{"formula": "HgN₂", "sg": "C2/m", "xc": "PBEsol", "remark": "doubtful", "unit cell dimension c [Å]": 7.491}
{"formula": "Ga₃As₂Sb", "sg": "P3m1", "xc": "r2SCAN", "remark": "doubtful: two programs disagree under PBEsol", "unit cell dimension c [Å]": 10.11}
{"formula": "Co₂HfSi₂", "sg": "I4/mmm", "case": "biaxially strained by -3% in the (100) plane", "xc": "r2SCAN", "unit cell dimension c [Å]": 9.268, "mass per unit volume [g/cm^3]": 9.296, "average nearest-neighbour interatomic distance [Å]": 2.307, "shortest Si–neighbor distance in the first coordination shell [Å]": 2.173, "maximum distance from Si to its first-shell neighbors [Å]": 2.263, "strain perpendicular to the (100) plane [%]": 2.431}
{"formula": "CsPb₂F₅", "sg": "I4/mmm", "case": "[100] axis strained uniaxially by -1.6%", "xc": "r2SCAN", "unit cell dimension c [Å]": 13.87, "mass per unit volume [g/cm^3]": 6.935, "average nearest-neighbour interatomic distance [Å]": 2.446, "shortest Pb–neighbor distance in the first coordination shell [Å]": 2.327, "maximum distance from Pb to its first-shell neighbors [Å]": 2.408, "average transverse strain [%]": 0.447}
{"formula": "α-V₂O₅", "sg": "Pmmn", "xc": "rVV10", "remark": "doubtful", "unit cell dimension c [Å]": 4.315, "observed": "a = 11.493, b = 3.562, c = 4.369 Å (powder X-ray diffraction, on the paper's own axes)"}
{"formula": "RbIn₂TlSe₄", "sg": "P6̄m2", "case": "biaxially strained by +2% in the (101̄0) plane", "xc": "r2SCAN", "unit cell dimension c [Å]": 15.94, "mass per unit volume [g/cm^3]": 6.044, "average nearest-neighbour interatomic distance [Å]": 2.921, "shortest Se–neighbor distance in the first coordination shell [Å]": 2.758, "maximum distance from Se to its first-shell neighbors [Å]": 2.826, "strain perpendicular to the (101̄0) plane [%]": -1.538}
{"formula": "Ni₂Ge", "sg": "P6₃/mmc", "case": "biaxially strained by +0.5% in the (112̄0) plane", "xc": "r2SCAN", "unit cell dimension c [Å]": 5.056, "mass per unit volume [g/cm^3]": 9.102, "average nearest-neighbour interatomic distance [Å]": 2.373, "shortest Ge–neighbor distance in the first coordination shell [Å]": 2.295, "maximum distance from Ge to its first-shell neighbors [Å]": 2.645, "strain perpendicular to the (112̄0) plane [%]": -0.536, "observed": "unstrained Ni2Ge (B8_1, P63/mmc): a = 3.934, c = 5.056 Å"}
{"formula": "Ba2CuAuO4", "sg": "P4/mmm", "case": "-1% biaxial strain in the (100) plane", "xc": "PBEsol", "unit cell dimension c [Å]": 9.034, "mass per unit volume [g/cm^3]": 7.652, "average nearest-neighbour interatomic distance [Å]": 2.123, "shortest Cu–neighbor distance in the first coordination shell [Å]": 1.881, "maximum distance from Cu to its first-shell neighbors [Å]": 1.913, "strain perpendicular to the (100) plane [%]": 0.666}
{"formula": "ZrNiCuSi₂", "sg": "I4̄m2", "case": "[100] axis strained uniaxially by +2.4%", "xc": "r2SCAN", "unit cell dimension c [Å]": 9.837, "mass per unit volume [g/cm^3]": 6.392, "average nearest-neighbour interatomic distance [Å]": 2.411, "shortest Si–neighbor distance in the first coordination shell [Å]": 2.284, "maximum distance from Si to its first-shell neighbors [Å]": 2.311, "average transverse strain [%]": -0.649}
{"formula": "AgCuHgGeSe₄", "sg": "I4̄", "case": "biaxially strained by -0.5% in the (100) plane", "xc": "r2SCAN", "unit cell dimension c [Å]": 11.28, "mass per unit volume [g/cm^3]": 6.381, "average nearest-neighbour interatomic distance [Å]": 2.463, "shortest Ag–neighbor distance in the first coordination shell [Å]": 2.622, "maximum distance from Ag to its first-shell neighbors [Å]": 2.624, "strain perpendicular to the (100) plane [%]": 0.686}
{"formula": "InMoO₄F", "sg": "C2/m", "case": "[001] axis strained uniaxially by -3%", "xc": "r2SCAN", "remark": "doubtful: two programs disagree under PBEsol", "unit cell dimension c [Å]": 8.092}
{"formula": "LuMo₅", "sg": "P4/mmm", "case": "[100] axis strained uniaxially by -1%", "xc": "r2SCAN", "unit cell dimension c [Å]": 10.10, "mass per unit volume [g/cm^3]": 10.73, "average nearest-neighbour interatomic distance [Å]": 2.744, "shortest Mo–neighbor distance in the first coordination shell [Å]": 2.680, "maximum distance from Mo to its first-shell neighbors [Å]": 3.188, "average transverse strain [%]": 0.289}